First-principles data

crystal, functional, volume per atom [Å³/atom], measured
wurtzite aluminium arsenide, SevenNet-l3i5+D3(BJ) (machine-learned potential), 22.8, AlAs (F-43m): volume = 22.67 Å³/atom (diffraction)